DFT results

Calculations on Ag₄Pd₄Ge (No. 139) with DFT-PBEsol (remark: without LO-TO splitting) yield a top zone-centre optical mode of 197 1/cm.
With DFT-PBEsol, we obtain for CuAu₂AsS₄ (No. 121) (in the CuAu₂AsSe₄ lattice) (remark: without LO-TO splitting) a top zone-centre optical mode of 229 1/cm.
Calculations on gamma'-MoC (No. 194) (at a pressure of 4 GPa) with HISS (remark: without LO-TO splitting) yield a top zone-centre optical mode of 759 1/cm.
Calculations on BeHgMgSe₃ (No. 44) with PET-OMat-S (machine-learned potential) (remark: without LO-TO splitting) yield a top zone-centre optical mode of 468 1/cm.
With SevenNet-l3i5 (machine-learned potential), we obtain for Ta₂AgPdAl₂ (No. 12) (in the Ta₂CuPdAl₂ lattice) (remark: without LO-TO splitting) a top zone-centre optical mode of 526 1/cm.
Calculations on Si₃CGe₂ (No. 119) with hybrid DFT (HSE06) (remark: without LO-TO splitting) yield a top zone-centre optical mode of 607 1/cm.
Calculations on Ba₆NaCd₂In₃ (No. 71) (biaxially strained by -1% in the (010) plane) with DFT (r2SCAN) (remark: without LO-TO splitting) yield a top zone-centre optical mode of 124 1/cm.
Calculations on GeSiC (No. 156) (-1% axial strain in the [0001] direction) with MACE-MPA-0 (machine-learned potential) (remark: without LO-TO splitting) yield a top zone-centre optical mode of 649 1/cm.
With r2SCAN+D3(BJ), we obtain for SrO (P63/mmc) (started as P63/mmc) (remark: without LO-TO splitting) a top zone-centre optical mode of 325 1/cm. In experiments on SrO (Fm-3m), the highest zone-centre phonon is 224.2 cm⁻¹ (TO mode).
With PET-MAD-S 1.6 (machine-learned potential), we obtain for SrHgIn₂Ge (No. 107) (remark: without LO-TO splitting) a top zone-centre optical mode of 179 1/cm.
With PET-OMAD-S+D3(BJ) (machine-learned potential), we obtain for TiAs₂S₆ (No. 146) (remark: without LO-TO splitting) a top zone-centre optical mode of 410 1/cm.
With PET-OMAD-S (machine-learned potential), we obtain for Sc₂YN₃ (No. 59) (remark: without LO-TO splitting) a top zone-centre optical mode of 635 1/cm.
Calculations on Ta10MoW (C2/m) with DFT-PBEsol (remark: without LO-TO splitting) yield a top zone-centre optical mode of 201 1/cm.
With DFT-PBEsol, we obtain for V₂Cu (No. 11) (remark: without LO-TO splitting) a top zone-centre optical mode of 276 1/cm.
Calculations on Bi₂O₂Se (No. 139) (biaxially strained by +3% in the (100) plane) with PET-OMat-S (machine-learned potential) (remark: without LO-TO splitting) yield a top zone-centre optical mode of 402 1/cm.
Calculations on Sc3In2Al2N7 (R-3m) with PET-OMat-S (machine-learned potential) (remark: without LO-TO splitting) yield a top zone-centre optical mode of 651 1/cm.
With DFT (r2SCAN), we obtain for CoPdAg₂In (No. 156) (biaxially strained by +2.4% in the (0001) plane) (remark: without LO-TO splitting) a top zone-centre optical mode of 191 1/cm.
Calculations on CuAu-ordered CuInS2 (P-4m2) (+1% biaxial strain in the (001) plane) with PET-MAD-S 1.6+D3(BJ) (machine-learned potential) (remark: without LO-TO splitting) yield a top zone-centre optical mode of 309 1/cm. In experiments on unstrained CuInS2 (I-42d), the highest zone-centre phonon is 328 cm⁻¹ (infrared spectroscopy).
Calculations on In₃NAs₂ (No. 156) with DFT-PBEsol (remark: without LO-TO splitting) yield a top zone-centre optical mode of 508 1/cm.
Calculations on LiSc₂TaO₆ (No. 146) with optPBE-vdW (remark: without LO-TO splitting) yield a top zone-centre optical mode of 721 1/cm.
With SevenNet-l3i5+D3(BJ) (machine-learned potential), we obtain for BeTe (P-3m1) (remark: without LO-TO splitting) a top zone-centre optical mode of 515 1/cm. Experimentally, BeTe (F-43m) has a highest zone-centre phonon of 461 cm⁻¹ (film, Raman scattering).
With DFT (r2SCAN), we obtain for Pd₈Te (No. 139) (-2% axial strain in the [001] direction) (remark: without LO-TO splitting) a top zone-centre optical mode of 183 1/cm.
With DFT (r2SCAN), we obtain for Mg3HgSe4 (P-43m) (remark: without LO-TO splitting) a top zone-centre optical mode of 299 1/cm.
With DFT-PBEsol, we obtain for NbTi₃Ge₂ (No. 107) (remark: without LO-TO splitting) a top zone-centre optical mode of 355 1/cm.